DFT results

1. VSe2 in R3m, rhombohedral: r²SCAN+rVV10 Bader partial charge averaged over V sites 1.36 e, Bader partial charge averaged over Se sites -0.68 e
2. PdGaF5 in Immm: r²SCAN shifted to the HSE06 gap n∞ 1.57, electronic part of the relative permittivity (εel) 2.47, refractive index n (λ = 589 nm) 1.60, birefringence in the long-wavelength limit 0.113, double refraction for 589 nm light 0.139, Abbe coefficient 28
3. EuPb in P4/mmm, tetragonal: r2SCAN atomic volume 31 Å³/atom; vs observed: volume = 31.31 Å³/atom (diffraction)
4. Li2CuP in P63/mmc: r2SCAN Cu 3d partial density of states at the Fermi level per eV per Cu atom 0.077, P 3p partial density of states at the Fermi level per eV per P atom 0.17
5. Sr2CaUN4 in P2/m, monoclinic: HSE06 calculated lowest direct bandgap 2.15 eV, calculated band gap with SOC 1.86 eV, calculated Eg^dir (with SOC) 1.98 eV
6. La2YTe4 in Imma: r²SCAN+rVV10 Drude plasma energy ħΩ_p 3.02 eV, r.m.s. Fermi speed 6.39 ×10⁵ m/s, bulk resistivity × electron mean free path 34.9 ×10⁻¹⁶ Ω m², minimum unscreened plasma frequency 2.71 eV, largest principal plasma frequency 3.18 eV, figure of merit ρλ along the optimal transport axis 32.4 ×10⁻¹⁶ Ω m²
7. La2Rh4GaGe3 in P-4m2, tetragonal: r2SCAN (remark: metallic, and in good metals electrons carry most of the heat) κe (Wiedemann–Franz, 300 K) 9.6 W/m·K, B/G ratio 3.47, longitudinal wave speed cL 4.68 km s⁻¹, transverse sound velocity 2.14 km s⁻¹, mean sound velocity vm 2.41 km s⁻¹, Debye temperature (ΘD) 271 K, minimal lattice thermal conductivity (k_min) 0.71 W/m·K
8. Pd8Al2Se in P4/mmm, tetragonal: r2SCAN Vzz at the Al nucleus -0.21 ×10²¹ V/m², aluminum electric field gradient (EFG) asymmetry parameter 0.00, magnitude of e²qQ/h at the Al site 0.728 MHz, max. NQR freq. (Al) 0.218 MHz